Calculations on trigonal TiCrN₂ in P3m1 (-1.5% strain applied along the [0001] axis) with PET-OMat-S (machine-learned potential) yield a mean atomic volume of 11.4 Å³/atom.

Calculations on PbGeSSe in P4/mmm with SevenNet-l3i5 (machine-learned potential) yield a min. optical phonon freq. at Γ (imag. as negative) of -175.3 cm^-1.

With PBEsol, we obtain for orthorhombic CuTaS₃ in Pnma (+2.4% (001) biaxial strain) a mean atomic volume of 19.6 Å³/atom. As measured, unstrained CuTaS3 (Pnma) has a volume of 19.80 Å³/atom (diffraction).

With PBEsol, we obtain for TaNbCN in P3m1 a formation energy per atom of -0.83 eV per atom.